Crystal	Symmetry	Case	Theory	Remark	Result	lab value
Nb (columbium)	Im-3m	-	GGA-PBE	-	crystallographic density Dx 8.535 g/cm3; mean NN distance 2.864 angstrom; a-axis lattice constant 3.307 angstrom; mean Nb-site bond distance (CN = 8) 2.864 angstrom	density 8.6 g/cm³ (wire), a = 3.3 Å (body-centred cubic, 300 K, X-ray diffraction)
Mg3Sb2As2P2	Cmm2	uniaxially strained by +1% along [010]	GGA-PBEsol	-	average DOS within approximately ±0.2 eV of the Fermi level 0.251 states/eV per atom; total energy per atom referenced to zero strain 0.207 meV per atom; σ (uniaxial, tension positive) 0.314 GPa	-
Zr3HfO8	Amm2	-3% uniaxial strain along [100]	GGA-PBE	-	a-axis lattice constant 3.507 angstrom; b 7.365 angstrom; unit-cell edge length c 10.57 angstrom; crystallographic density Dx 7.054 g/cm3; mean NN distance 2.062 angstrom; minimum distance from Zr to its nearest neighbors 2.050 angstrom	-
GeHf5N8	Pm	-	revPBE	doubtful	electron effective mass m* 0.46 mₑ	-
TiSi3O8	P3m1	-	GGA-PBE	doubtful: it includes the strain energy of another functional's geometry	enthalpy of formation -2.8 eV per atom	-
LuYNi2In	Amm2	+3% biaxial strain in the (100) plane	GGA-PBEsol	-	cell volume per atom 20 Å³/atom	-
hexagonal yttrium disilicide	-	+2% equibiaxial strain in (0001)	GGA-PBEsol	-	cell volume per atom 19 Å³/atom	unstrained YSi2 (P6/mmm): volume 17.71 Å³/atom (diffraction)
Cr2O3	R-3c	-1% biaxial strain in the (0001) plane	CHGNet 0.3.0 (machine-learned potential)	-	cell volume per atom 10 Å³/atom	unstrained Cr2O3 (R-3c): volume 9.62 Å³/atom (diffraction)
InB2AsBi2	Cm	-	r2SCAN meta-GGA	-	cell volume per atom 22 Å³/atom	-
Sn2Ge3SiN8	Pm	+2% equibiaxial strain in (001)	PET-MAD-S 1.6 (machine-learned potential)	-	cell volume per atom 14 Å³/atom	-
barium titanium tin oxide (Ba3Ti2SnO9)	Cmmm	-	GGA-PBE	-	enthalpy of formation -2.8 eV per atom	-
intermetallic CoPd	P-6m2	uniaxially strained by +1.5% along [0001]	EAM (force field)	-	minimum optical phonon frequency ω_min at the Γ point (imaginary modes negative) 111.5 cm⁻¹	-
cadmium zinc telluride (Cd4ZnTe5)	Imm2	-	PET-MAD-S 1.6 (machine-learned potential)	-	minimum optical phonon frequency ω_min at the Γ point (imaginary modes negative) 28.51 cm⁻¹	-
MoTaS3Se	P3m1	+2% [1-100] uniaxial strain, lateral dimensions fixed	RPBE	-	average DOS within approximately ±0.2 eV of the Fermi level 0.416 states/eV per atom	-
Pt2Sn2S7Se	Cm	uniaxially strained by -2% along [010]	GGA-PBE	-	longest center-to-vertex distance in the Sn coordination polyhedron 2.704 angstrom; ⟨ε⊥⟩ 0.495 %	-
rutile titanium(IV) oxide	-	+0.75% equibiaxial strain in (001)	PET-OMat-S (machine-learned potential)	-	cell volume per atom 11 Å³/atom	unstrained TiO2 (P42/mnm): volume 10.38 Å³/atom (diffraction)
AlIn2P2As	P3m1	-	PET-MAD-S 1.6 (machine-learned potential)	-	bulk modulus B0 66 GPa	-
PtPdGeSi	Pmn21	on the lattice of PtNiGeSi	LAK	-	theoretical bandgap 0.0 eV	-
lead bismuth telluride (PbBi2Te4)	I-4m2	at 1.5 GPa	GGA-PBE	-	a-axis lattice constant 6.313 angstrom; unit-cell edge length c 12.55 angstrom; crystallographic density Dx 7.537 g/cm3; mean NN distance 3.126 angstrom; minimum distance from Te to its nearest neighbors 3.084 angstrom; longest center-to-vertex distance in the Te coordination polyhedron 3.194 angstrom	PbBi2Te4 (trigonal, R-3m) at ambient pressure: density 7.92 g/cm³
GaAl2B3N6	Cm	+1.5% uniaxial strain along [100]	GGA-PBEsol	-	longest center-to-vertex distance in the Ga coordination polyhedron 1.901 angstrom; ⟨ε⊥⟩ -0.328 %	-
LaAlO3	I4/mcm	+2% uniaxial strain along [001]	PBE0@PBE	-	theoretical bandgap 5.7 eV	unstrained LaAlO3 (perovskite): band gap 5.6 eV (d-state bandgap)
nickel tin vanadium oxide (NiSnV2O8)	C2/m	-	GGA-PBE	-	theoretical bandgap 1.5 eV	-
Sr2CaHf2O7	I4mm	-	r2SCAN meta-GGA	-	electron effective mass m* 0.52 mₑ	-
zirconium cobalt nitride (ZrCoN2)	R-3m	-	GGA-PBEsol	not the ground state	enthalpy of formation -0.8 eV per atom	-
NiWO4	P2/c	spins ferromagnetic	HSE06 hybrid DFT	-	net magnetic moment μ 0.3 μB/atom	-
intermetallic CoCuAl	F-43m	-	PET-OMat-S (machine-learned potential)	without LO-TO splitting	highest-frequency Γ mode without LO–TO splitting 299 cm⁻¹	-
LiCH3O3	Pna2_1	-1.5% equibiaxial strain in (001)	r2SCAN+rVV10	-	cell volume per atom 9 Å³/atom	-
body-centered cubic gold	-	-	GGA-PBE	-	crystallographic density Dx 18.14 g/cm3; a-axis lattice constant 3.304 angstrom	Au (fc cubic, Fm-3m): density 19.3 g/cm³ (293 K)
intermetallic PtPd2Cd	C2/m	-	GGA-PBEsol	-	minimum distance from Pt to its nearest neighbors 2.759 angstrom; longest center-to-vertex distance in the Pt coordination polyhedron 2.834 angstrom	-
HgP2	P43212	-	PET-OMat-S (machine-learned potential)	-	elastic stiffness coefficient c44 30.98 GPa; Poisson's ratio from the Hill-averaged bulk and shear moduli 0.277; aggregate compressional wave velocity VP 3.871 km/s; polycrystalline shear wave velocity 2.150 km/s; θD from the mean sound velocity 247.7 K	-
calcium gallium nitride (CaGaN)	P4/nmm	+0.8% equibiaxial strain in (001)	DFT-LDA	-	average DOS within approximately ±0.2 eV of the Fermi level 0.142 states/eV per atom; total energy per atom referenced to zero strain 1.093 meV per atom; average in-plane stress (σxx + σyy)/2 (tensile > 0) 1.471 GPa	-
intermetallic NbRuCoNi	Pmmm	-	GGA-PBEsol	-	a-axis lattice constant 3.656 angstrom; b 3.711 angstrom; unit-cell edge length c 3.719 angstrom; crystallographic density Dx 10.25 g/cm3; mean NN distance 2.605 angstrom	-